When SrCrF4 (I4/mcm) (no spin) is calculated with LAK, the calculated E_g is 0.00 eV.
We ran sX-LDA on orthorhombic ZnGeP2 (Fdd2) and found that its calculated E_g is 1.59 eV. Experimentally, ZnGeP2 (I-42d) has a band gap of 2.1 eV (single crystal, 300 K).
We ran HSE06+D3 on monoclinic SnF4 (C2/c) and found that its calculated E_g is 5.47 eV.
We ran GGA-PBEsol on Sc3Ag3ReSe8 (R-3m) and found that its calculated E_g is 0.00 eV.
We ran r2SCAN+D3(BJ) on monoclinic C5H4N2O2 (P2_1/m) (pressure: 1 GPa) and found that its calculated E_g is 3.06 eV.
When hexagonal Sc5Ge3 (P6_3/mcm) (under uniaxial strain of +2.4% in the [1-100] direction) is calculated with GGA-PBEsol, the calculated E_g is 0.00 eV.
When monoclinic Ru2Bi3ScO9 (C2/m) (pressure: 15 GPa) is calculated with HSE, the calculated E_g is 0.00 eV.
When orthorhombic Ti3C2N (Immm) is calculated with r²SCAN, the calculated E_g is 0.00 eV.
When Ba2CaNbSe6 (C2/m) is calculated with HSE, the calculated E_g is 0.00 eV.
We ran HSEsol on Sr2CdZnO2Te2 (P3m1) and found that its calculated E_g is 2.17 eV.
We ran TASK on α-B (R-3m) (under uniaxial strain of +1.6% in the [11-20] direction) and found that its calculated E_g is 1.54 eV. Experimentally, unstrained B (phase not stated) has a band gap of 1.55 eV (298 K).
When monoclinic V2MgO2F8 (C2/m) (pressure: 1 GPa) is calculated with rev-vdW-DF2, the calculated E_g is 3.18 eV.
When Hf5Sb4 (I4/m) is calculated with BEEF-vdW, the calculated E_g is 0.00 eV.
When monoclinic Si5S6 (C2/m) (under uniaxial strain of -1.6% in the [100] direction) is calculated with HSE, the calculated E_g is 0.00 eV.
When rhombohedral Ca3TeO6 (R-3) is calculated with HSE, the calculated E_g is 5.49 eV.
We ran DFT-LDA on hexagonal Pd3C (P6_322) and found that its calculated E_g is 0.00 eV.
We ran r²SCAN on tetragonal TiHfCa3O7 (I4mm) and found that its calculated E_g is 2.18 eV.
We ran optB88-vdW on monoclinic BiSb3As4S4 (Cm) and found that its calculated E_g is 0.00 eV.
When Co6Nb7 μ phase (under uniaxial strain of +1% in the [11-20] direction) is calculated with r²SCAN, the calculated E_g is 0.00 eV.
When orthorhombic BaBF5 (Pmn2_1) (+1.5% biaxial strain parallel to (001)) is calculated with r²SCAN, the calculated E_g is 8.60 eV.
When monoclinic WYN3 (C2/c) (pressure: 5 GPa) is calculated with HSE, the calculated E_g is 3.52 eV.
We ran GGA-PBEsol on monoclinic Al4PAsSb2 (Cm) (under uniaxial strain of +3% in the [001] direction) and found that its calculated E_g is 0.70 eV.
When hexagonal ZnTe (P6_3mc) (+3% biaxial strain parallel to (11-20)) is calculated with TASK, the calculated E_g is 2.14 eV. Experiment gives ZnTe (P63mc) a band gap of 2.3 eV (nanostructure, micro-photoluminescence of single nanowires at room temperature).
When monoclinic MoZrTi2S8 (P2/m) (lattice fixed to that of Ti2ZrMoSe8) is calculated with HSEsol, the calculated E_g is 0.00 eV.